| Formula | Symmetry | Theory | Result | lab value |
|---|---|---|---|---|
| MnAlGeO5 | Pnnm | r2SCAN+U | V_zz(Mn) 2.05 ×10²¹ V/m²; quadrupole asymmetry parameter for manganese 0.01; absolute value of eQV_zz/h at the manganese nucleus 16.3 MHz; highest nuclear quadrupole resonance frequency of manganese 4.90 MHz; V_zz(Al) -0.90 ×10²¹ V/m²; quadrupole asymmetry parameter for aluminum 0.77 | - |
| Sr₂Pd₃GaAl₄ | P4̄m2 | r2SCAN | absorption cross section per unit volume of a small sphere in water from 400 to 700 nm 29 μm²/μm³; absorption cross section per unit volume of a small sphere in water from 700 to 1350 nm 4.5 μm²/μm³ | - |
| AgCrO₃F | C2/m | r2SCAN | average volume per atom 15 Å³/atom | - |
| BaAu5 | P6/mmm | r2SCAN | theoretical E_gap 0.0 eV | band gap = 0 eV (a metal, no gap) |
| Y₄Co₃ | P3̄ | r2SCAN | magnetic moment 0.0 μB per atom | Y4Co3 (phase not stated): saturation moment per atom = 0.013 μB (4.2 K, crystalline compound) |
| Sr3Mg4Au4 | Immm | r2SCAN | position of the reflectivity dip 480 nm; reflectivity at the bottom of the spectral dip 59 % | - |
| Pb₂MgNpO₆ | C2/m | r2SCAN+U | highest spin moment in any atom-centred sphere 0.99 μB | - |
| La₃NSe₃ | Pnma | r2SCAN+rVV10 | m_h* along c 0.72 m0; hole effective mass along the a axis 1.8 m0; effective mass of holes in the b direction 2.0 m0 | - |
| Sc₄IrAg₃ | P4/mmm | r2SCAN | number of 3d electrons per scandium atom in filled states 1.8; E_F-referenced center of mass of the occupied Sc 3d partial DOS -2.15 eV; number of 5d electrons per iridium atom in filled states 8.2; E_F-referenced center of mass of the occupied Ir 5d partial DOS -3.13 eV; number of 4d electrons per silver atom in filled states 9.7; E_F-referenced center of mass of the occupied Ag 4d partial DOS -5.36 eV | - |
| BaSrMgNbO₆ | F4̄3m | r2SCAN | reflectance at 450 nm 11 %; reflectance at 550 nm 8 %; reflectance at 633 nm 6 %; reflectance at 650 nm 5 % | - |
| TiNiSi-type MnCoSi | - | r2SCAN | average volume per atom 12 Å³/atom | volume = 12.34 Å³/atom (diffraction) |
| CsYPuBr6 | P-31c | r2SCAN+rVV10 | effective mass of electrons 8.50 m0 | - |